Calculated properties

B2 nickel monoaluminide (space group Pm-3m) was studied in vdW-DF2, where its cell volume per atom equals 12.7 Å³ per atom. As measured, NiAl (Pm-3m) has a volume of 11.96 Å³/atom (diffraction).
Within B3LYP, Mg48Si34O85(OH)62 (space group Pm) is found to have a cell volume per atom of 10.3 Å³ per atom.
Within B3LYP, ThCr2Si2-type BaPd2As2 (space group I4/mmm) is found to have a cell volume per atom of 22.4 Å³ per atom.
Within r2SCAN+D3, NbCo3 (space group P63mc) is found to have a cell volume per atom of 12.3 Å³ per atom.
Within revPBE, rock-salt vanadium monoxide (space group Fm-3m) is found to have a cell volume per atom of 9.8 Å³ per atom. Experimentally, it has a volume of 8.57 Å³/atom (diffraction).
Within rVV10, γ-CuBr (space group F-43m) is found to have a cell volume per atom of 23.6 Å³ per atom. As measured, CuBr (F-43m) has a volume of 23.03 Å³/atom (diffraction).
Within r2SCANh, orpiment (As2S3) (space group P21/c) is found to have a cell volume per atom of 25.8 Å³ per atom. Experimentally, it has a volume of 23.14 Å³/atom (diffraction).
Zr$_5$Sn$_3$ (space group P6$_3$/mcm) was studied in vdW-DF-cx, where its cell volume per atom equals 22.2 Å³ per atom.
BaCuTeF (space group P4/nmm) was studied in vdW-DF2, where its cell volume per atom equals 25.4 Å³ per atom.
alpha-Ta2C (space group P-3m1) was studied in DFT (PBE), where its cell volume per atom equals 14.0 Å³ per atom. Experimentally, it has a volume of 13.77 Å³/atom (293 K, diffraction).
Within MS2, chromium gallium carbide (space group P6$_3$/mmc) is found to have a cell volume per atom of 11.7 Å³ per atom.
Within vdW-DF2, molybdenum borocarbide (space group Cmcm) is found to have a cell volume per atom of 11.0 Å³ per atom.